With DFT-LDA, we obtain for cesium aluminate (Fd-3m) a volume of 16.4 Å³/atom. When it is measured, the volume is 16.60 Å³/atom (diffraction).
With SevenNet-l3i5 (machine-learned potential), we obtain for Ba2ScTaO6 (P4/mmm) a volume of 14.5 Å³/atom.
Calculations on silver aluminium telluride (P-3m1) (-1.5% (0001) biaxial strain) with GGA-PBE yield a volume of 25.0 Å³/atom. When unstrained AgAlTe2 (I-42d) is measured, the volume is 29.31 Å³/atom (diffraction).
With SevenNet-l3i5 (machine-learned potential), we obtain for PbGeHf2O6 (P4/mmm) a volume of 14.0 Å³/atom.
With PBE+D3(BJ), we obtain for ordered GaSe0.5S0.5 (P-3m1) (P-3m1 site ordering, fraction of unlike pairs = 17%) a volume of 23.2 Å³/atom.
With GGA-PBE, we obtain for MgCd2GeO4 (Amm2) a volume of 14.4 Å³/atom.
Calculations on MgZnB4C4 (P2/m) with SevenNet-0 (machine-learned potential) yield a volume of 9.4 Å³/atom.
With GGA-PBE, we obtain for NaLiTa2O6 (R32) a volume of 11.6 Å³/atom.
Calculations on ordered Sn0.125Si0.875 (R3m) (+1% (0001) biaxial strain) with PET-OMAD-S (machine-learned potential) yield a volume of 21.9 Å³/atom.
With GGA-PBE, we obtain for half-Heusler LuPtBi (F-43m) (remark: doubtful) a volume of 24.7 Å³/atom.
Calculations on TiRuO4 (P-421m) (+1% (100) biaxial strain) with DFT-LDA yield a volume of 10.2 Å³/atom.
With PBE+U, we obtain for CsK2Ni2O4 (Cmcm) a volume of 17.6 Å³/atom.
With PBE+D3(BJ), we obtain for VSn2S6 (P-3m1) (uniaxially strained by -1% along [11-20]) a volume of 20.5 Å³/atom.
With PBE+D3(BJ), we obtain for KNbCl6 (F-43m) a volume of 29.5 Å³/atom.
With GFN1-xTB (tight binding), we obtain for In4PAs3 (Pmm2) (+1.2% biaxial strain in the (001) plane) a volume of 27.9 Å³/atom.
Calculations on Nb2O5 (P2/m) with GGA-PBEsol yield a volume of 13.7 Å³/atom. Measurements on Nb2O5 (C2/c) find a volume of 11.91 Å³/atom (diffraction).